Simulation summary

| Formula | Space group | Case | Functional | Remark | Result | lab value |
|---|---|---|---|---|---|---|
| Lu4Ba3O9 | R32 | (0001) in-plane biaxial strain of +1% | SevenNet-0 (machine-learned potential) | - | volume 16.6 Å³/atom | unstrained Lu4Ba3O9 (R3): volume 16.24 Å³/atom (diffraction) |
| ordered BeSiP0.5Sb1.5 | C2 | - | PBEsol | - | lowest optical phonon at the zone centre (negative if imaginary) 86.06 cm⁻¹ | - |
| CuAu-type MgIn | - | - | PBEsol | - | density of states within about 0.2 eV of the Fermi level 0.392 states/eV per atom | - |
| orthorhombic NiGe | Pnma | -2% uniaxial strain along [001] | LDA | - | volume 12.6 Å³/atom | unstrained NiGe (Pnma): volume 13.40 Å³/atom (diffraction) |
| Au3AgZn4 | R-3m | - | PET-OMat-S (machine-learned potential) | - | volume 16.2 Å³/atom | - |
| NaCl2F | P4/mmm | - | r2SCAN | - | calculated band gap 1.84 eV | - |
| Pd2SrAs2 | I4/mmm | - | PBEsol | - | energy of formation -0.80 eV/atom | - |
| Ga2Co3MnW2 | I4mm | - | PBEsol | - | bulk modulus 235 GPa | - |
| Pb2SrF6 | Immm | - | HSE06+BSE | - | binding energy of the lowest direct exciton 1.021 eV; energy of the lowest bright exciton 5.181 eV; refractive index at 589 nm with excitons 1.877 | - |
| CuPdLa2Ge2 | P-6m2 | +2.4% strain applied along the [1-100] axis | HSE06 | - | density of states within about 0.2 eV of the Fermi level 0.374 states/eV per atom; energy relative to the unstrained cell 4.188 meV/atom; uniaxial stress, positive in tension 2.563 GPa | - |
| Au5PdNb2Mg4 | I4/mmm | - | PBEsol | - | longitudinal speed of sound in a polycrystal 4.064 km/s; transverse speed of sound in a polycrystal 2.067 km/s; elastic Debye temperature 269.1 K | - |
| Ag6SrF8 | R-3 | +1.5% strain applied along the [1-100] axis | PBEsol | without LO-TO splitting | top optical phonon 356 cm-1 | - |